Calculations on Y2CrS4 (Pca21) with r²SCAN yield an elastic constant (C11) of 112 GPa, an elastic constant (C12) of 47.8 GPa, an elastic constant (C13) of 55.4 GPa, an elastic constant (C22) of 137 GPa, an elastic constant (C23) of 42.4 GPa and an elastic constant (C33) of 141 GPa.
Calculations on ThRb₂Si₃O₉ (P6₃/m) with r²SCAN yield a bulk over shear modulus of 1.82, a longitudinal sound speed of 4.73 km/s, a transverse sound speed of 2.67 km/s, a mean sound speed of 2.97 km/s, a Debye temperature of 347 K and a minimum lattice thermal conductivity of 0.87 W/(m K).
Calculations on Ru₂Sm₃Ge₂ (Pbcm) with r²SCAN yield a bulk modulus of 101 GPa.
Calculations on Cu₂TlCs₃Br₈ (P-3m1) with r2SCAN+rVV10 yield an electron density of states mass of 0.76 m_e, an effective density of conduction states at 300 K of 1.7e+19 per cm³, a distance to the next conduction band of 3.64 eV, a hole mass of 5.8 m_e, a hole density of states mass of 9.7 m_e and an effective density of valence states at 300 K of 7.5e+20 per cm³.
With r2SCAN+U, we obtain for SrNiPdO4 (Imma) (remark: elastically unstable) a density of 5.78 g/cm³.
With r²SCAN, we obtain for Co₂CaC₂ (I4/mmm) a bulk modulus of 152 GPa.
With r²SCAN, we obtain for CuHf2F11 (C2/c) a log moment slope with log volume of -0.01 and a hydrostatic bulk modulus of 57.5 GPa.
With r²SCAN, we obtain for Zn₂Au₄La (I4/mmm) a colour CIELAB (L*) of 81, a colour CIELAB (a*) of 1, a colour CIELAB (b*) of 1 and a colour CIELAB (C*) of 1.
With HSE, we obtain for GeO2 (I4/m) a theoretical band gap of 4.97 eV. Experiment gives GeO2 (rutile, P42/mnm) a band gap of 4.6 eV (single crystal, spectroscopic ellipsometry).
With r²SCAN, we obtain for PbFr₂F₆ (P-3m1) a volume of 21.0 Å³ per atom.
Calculations on Hf₂NiN₂ (I4/mmm) with r²SCAN yield a mean interband ε2 from 800 to 2500 nm of 11.
Calculations on SnIr₅Mg₂B₂ (P4/mbm) with r²SCAN yield a plasma frequency of 3.73 eV, a rms Fermi velocity of 7.58 ×10⁵ m/s, a resistivity times mean free path of 28.2 ×10⁻¹⁶ Ω m², a lowest plasma frequency of 3.07 eV, a highest plasma frequency of 4.80 eV and a resistivity times mean free path along best axis of 17.7 ×10⁻¹⁶ Ω m².
Calculations on Mo₈W (I4/mmm) with r²SCAN yield a states at the Fermi level per eV per atom of its element (W 5d) of 0.40 and a states at the Fermi level per eV per atom of its element (Mo 4d) of 0.50.
Calculations on Ag₂MgBa (Pmmn) with r²SCAN (remark: metallic, and in good metals electrons carry most of the heat) yield a bulk over shear modulus of 2.46, a longitudinal sound speed of 3.03 km/s, a transverse sound speed of 1.55 km/s, a mean sound speed of 1.74 km/s, a Debye temperature of 169 K and a minimum lattice thermal conductivity of 0.36 W/(m K).
With r²SCAN, we obtain for MnCu4Sn (F-43m) (remark: metallic, and in good metals electrons carry most of the heat) an electronic thermal conductivity by Wiedemann Franz at 300 K (PBEsol) of 41 W/(m K), a bulk over shear modulus of 2.00, a longitudinal sound speed of 4.96 km/s, a transverse sound speed of 2.71 km/s, a mean sound speed of 3.03 km/s, a Debye temperature of 375 K and a minimum lattice thermal conductivity of 1.0 W/(m K).
Calculations on MnV₃Hf₂ (R-3m) with r²SCAN yield a formation energy of -0.10 eV per atom.
With r²SCAN, we obtain for Au₂Cu₅Pt (I4/mmm) a mean Bader charge (Pt) of -0.71 e, a mean Bader charge (Cu) of 0.27 e and a mean Bader charge (Au) of -0.31 e.
Calculations on C11H9F2NO3 (P21) with r2SCAN+rVV10 yield a mean electron effective mass of 16.00 electron masses.
With r2SCAN+U, we obtain for FePO4·2H2O (P21/c) a volume of 9.5 Å³ per atom. In experiments on FePO4·2H2O (P21/c), the volume is 9.51 Å³/atom (diffraction).
With r2SCAN+U shifted to the HSE06 gap, we obtain for weberite-type GaNiNa₂F₇ an onset of direct absorption at 1 per μm of 6.44 eV, a theoretical onset above band gap of 0.52 eV, an onset of direct absorption at 10 per μm of 8.25 eV, a direct absorption at 589 nm of 0.00 per μm and an efficiency of an ideal solar cell 0.5 μm thick by direct absorption of 0.0 %.
With r2SCAN+U, we obtain for Fe₃NaO₅ (Pnnm) a shear modulus of 63.6 GPa, a Young's modulus of 164 GPa, a Poisson ratio of 0.29, a density of 4.61 g/cm³, a hydrostatic bulk modulus of 129 GPa and a universal anisotropy index of 0.45.
Calculations on the Mössbauer signal from 119Sn nuclei in Sn₃InPt₂Ca₂ (Cm) with r²SCAN yield a mean isomer shift against CaSnO3 or SnO2 of 1.90 mm/s.
Calculations on Fe2ZrGa (Pmma) with r²SCAN yield an electrons per atom (filled shells, Ga 4p) of 2.5 and a band centre from the Fermi level (filled shells, Ga 4p) of -3.05 eV.
Calculations on the Mössbauer signal from 119Sn nuclei in SnIn₆Ba (P4/mmm) with r²SCAN yield an isomer shift against CaSnO3 or SnO2 (Sn) of 2.25 mm/s, a quadrupole splitting (Sn) of 0.52 mm/s, a field gradient Vzz (Sn) of -6.30 ×10²¹ V/m² and a field gradient's asymmetry (Sn) of 0.00.
Calculations on HfTi2Al (Cmcm) with r²SCAN yield a log moment slope with log volume of 9.69 and a hydrostatic bulk modulus of 109 GPa.
Calculations on Y3PdSi3 (C2/m) with r²SCAN yield a volume of 20.5 Å³ per atom.
With r²SCAN, we obtain for Zr₃YC₂S₂ (P3m1) a mean Bader basin volume (Y) of 14.1 Å³, a mean Bader basin volume (Zr) of 12.8 Å³, a mean Bader basin volume (C) of 16.2 Å³ and a mean Bader basin volume (S) of 22.6 Å³.
Calculations on AlGa₂Co₃ (P4/mmm) with r²SCAN yield an elastic constant (C11) of 255 GPa, an elastic constant (C12) of 150 GPa, an elastic constant (C13) of 135 GPa, an elastic constant (C33) of 325 GPa, an elastic constant (C44) of 133 GPa and an elastic constant (C66) of 144 GPa.
Calculations on AgPt₃B (P-6m2) with r²SCAN yield a states at Fermi level with spin-orbit coupling of 0.32 per eV per atom.
Calculations on OsB2 (P63/mmc) with r²SCAN yield a permittivity at 633 nm (ε1) of 13 and a permittivity at 633 nm (ε2) of 15.
Calculations on AlPt₆Mn (P4/mmm) with r²SCAN yield a wavelength (dip in reflectance) of 520 nm and a reflectance (dip in reflectance) of 57 %.
With r²SCAN, we obtain for Ca2CuWO6 (P21/c) a theoretical band gap of 0.44 eV.